Computed values

orthorhombic CaMgSi (calcium magnesium silicide) (Pnma), (101) surface | BEEF-vdW, on RPBE's structures | adsorption energy of H by BEEF-vdW: -0.71 eV | adsorption energy of CO by BEEF-vdW: -1.13 eV | adsorption energy of H less that of CO by BEEF-vdW: 0.43 eV
monoclinic magnesium mercury telluride (MgHg2Te3) (Cc), Ag in an interstitial position | r2SCAN+rVV10 | binding energy of one added Ag atom: -1.33 eV | volume that one added Ag atom takes up: 21.6 Å³ | change of the cell's net moment with one Ag atom added: 0.00 μB
cubic yttrium copper zinc sulfide (Y16CuZn7S32) (P-43m) | r2SCANh | formation energy: -1.95 eV/atom
tetragonal intermetallic TiW7(113) surface (P4/mmm) | r2SCAN | surface energy: 3.68 J/m2
orthorhombic SrIn2S4 (strontium indium sulfide) (Imma), (001) surface | r2SCAN | surface energy: 0.18 J/m2
hexagonal sodium copper telluride (NaCuTe) (P6_3/mmc) | HSE06 | computed least direct gap: 1.69 eV | computed band gap with spin-orbit coupling: 1.51 eV
orthorhombic scandium mercury sulfide (Sc3HgS) (Pnma), (110) surface | r2SCAN+rVV10 | surface energy: 1.39 J/m2
FePt2 (I4/mmm) | r2SCAN | volume: 14.4 Å³/atom
tetragonal gadolinium palladium silicide (GdPd2Si2) (I4/mmm) | r2SCAN | volume: 17.2 Å³/atom
monoclinic Gd12Ta3AsO28 (C2/m) | HSE06 | computed band gap with spin-orbit coupling: 5.03 eV
Al16Ti7RuO40 (Fmm2) | HSE06 | computed band gap: 2.25 eV
orthorhombic calcium rhodium antimonide (CaRhSb) (Pnma) | r2SCAN+rVV10 | mean energy of a set of vacancies: 1.43 eV
tetragonal silver cadmium aluminum telluride (AgCdAlTe3) (P-4) | r2SCAN+rVV10 | volume: 31.6 Å³/atom
Zr3ZnN (Cmcm) | r2SCAN | net magnetic moment: 0.00 μB/atom
orthorhombic perovskite scandium aluminate | G0W0 from r2SCAN | computed band gap by G0W0: 7.69 eV
orthorhombic barium iron fluoride (BaFeF4) (Cmc2_1) | r2SCAN+U | formation energy: -3.38 eV/atom
rhombohedral Cd5SeS4 (R3m) | G0W0 with spin-orbit coupling | computed band gap: 1.89 eV
trigonal strontium zinc phosphide (SrZn2P2) (P-3m1) | r2SCAN | volume: 20.5 Å³/atom
monoclinic In31OsTe16S32(001) surface (Cm) | r2SCAN+rVV10 | surface energy: 0.57 J/m2
tetragonal Ca2MnO4 (dicalcium manganate) (I4_1/acd) | r2SCAN+U | shear modulus: 85 GPa | Young's modulus: 215 GPa
orthorhombic intermetallic ZrMnFe (Amm2) | r2SCAN (remark: 35% if the elements aren't told apart) | share of the equilibrium shape on its main form of face: 23 %
tetragonal CdIn2SiAs4(102) surface (I-42m) | RPBE (remark: relaxed again to a volume 8% larger than its try's) | adsorption energy of H by RPBE: 0.00 eV
monoclinic SnS2 (tin(IV) sulfide) (P2_1/c) | HSE06 | computed least direct gap: 2.50 eV; vs expt.: SnS2 (P-3m1): smallest direct gap = 2.88 eV (optical measurement)
orthorhombic hafnium niobium boride (Hf3NbB4) (Amm2) | r2SCAN | density: 11.16 g/cm³ | energy above competing phases: 23 meV/atom | cohesive energy: 7.08 eV/atom | states at Fermi level: 0.38 per eV per atom